Calculated properties

Q: What does optB88-vdW give for SiO2 in #33?
A: The calculated lowest direct bandgap is 5.510 eV.
As measured, SiO2 (P42/mnm) has an optical gap of 8.75 eV (single crystal, 290 K, optical absorption threshold).

Task: estimate the r2SCAN result for In5AlAs6 in #8 ([100] axis strained uniaxially by +1.5%).
Answer: unit-cell parameter a 22.27 Å, cell length b 4.265 Å, c-axis length 7.366 Å, density 5.254 g/cm³, mean distance to the closest neighbouring atom 2.585 Å and shortest In–neighbor distance in the first coordination shell 2.617 Å

Task: estimate the PBE result for BaZnPF in P4/nmm.
Answer: hole conductivity effective mass (directional harmonic mean) 0.484 mₑ

Q: What does PBEsol give for PdPt5GeSi5 in Pmm2?
A: The electronic density of states near the Fermi level (within about 0.4 eV) is 0.174 states/eV per atom.

Q: What does GLLB-SC give for GeSi3O8 in P-4 (remark: doubtful)?
A: The hole conductivity effective mass (directional harmonic mean) is 6.914 mₑ.

Q: What does r2SCAN give for Mg3Zn3SSe5 in #8?
A: The shortest Zn–neighbor distance in the first coordination shell is 2.389 Å and the maximum first-shell Zn–neighbour separation r_max is 2.506 Å.

Task: estimate the PBE+D3(BJ) result for WMoSe4 in Pmma (+1% biaxial strain in the (001) plane, other dimensions held) (remark: doubtful).
Answer: direction-averaged optical dielectric constant 13.41 and mean long-wavelength refractive index 3.662

Q: What does PET-OMat-S+D3(BJ) (machine-learned potential) give for ordered Sc0.8In0.2N in #12 ([001] axis strained uniaxially by +1.6%)?
A: The elastic strain energy is 3.199 meV atom⁻¹ and the stress along the uniaxial loading direction (positive for tension) is 5.568 GPa.